ScBi2SbSe6 in Cm, two-dimensional structure, 2-layer
functional: DFT-LDA
electron band mass: 0.22 mₑ

Zr4FeNi in I422, Li substituting for Ni, 1 in 4
functional: r2SCAN+rVV10
substitution energy: 2.24 eV

PbSnO3 in R-3c, indium substituting for tin, on 1 of 6 sublattice sites
functional: HSE
theoretical maximum bandgap in the neighbourhood of the Fermi energy: 2.429 eV
theoretical occupied-unoccupied gap: 0.000 eV
total magnetization of the cell: 1 μB
maximum local spin moment: 0.116 μB
lab value: undoped PbSnO3 (Fd-3m): band gap = 2.8 eV (powder, UV-vis diffuse reflectance)

NiSe in R-3m
functional: rVV10
N(E) within ~0.2 eV of E_F: 0.823 states/eV per atom
average v_F: 3.802 10⁵ m/s

MnCo3Ga2 in Cmmm
functional: SevenNet-0 (machine-learned potential)
Hill-averaged shear modulus G_H: 58.86 GPa
modulus of elasticity (Hill average): 159.7 GPa
Poisson's ratio ν_H in the Hill approximation: 0.357
longitudinal wave speed c_L in a polycrystal: 5.509 km s⁻¹
speed of sound (shear waves, polycrystal): 2.598 km s⁻¹
elastic Debye temperature θ_D: 382.6 K

TiIrGe in P-62c, gallium substituting for germanium, on 1 of 12 sublattice sites
functional: HSE
substitution energy: -0.12 eV

V3Mo5 in P4/mmm, titanium substituting for vanadium (site 2 of 2), 16.7% Ti doping
functional: mBEEF
N(E) within ~0.4 eV of E_F: 0.683 states/eV per atom

Cr2AlB2 in Cmmm, V substituting for Cr, 25% V
functional: r²SCAN
N(E) within ~0.4 eV of E_F: 0.660 states/eV per atom

ordered Ga0.4Al0.6Sb (100) in I-4m2, d_slab = 4.3 Å
functional: HSE
ionization potential: 5.43 eV

ordered In0.6Al0.4As0.2Sb0.8 (100) in C2, d_slab = 9.9 Å
functional: HISS
ionization potential: 5.33 eV

Mg2IrInO6 in R3, neutral iridium self-interstitial, 40-atom supercell, elemental reference states
functional: GGA-PBEsol
remark: not the ground state
defect formation energy: 1.90 eV

Ra2MgF6 in I4/mmm
functional: r²SCAN
formation enthalpy: -4.01 eV atom⁻¹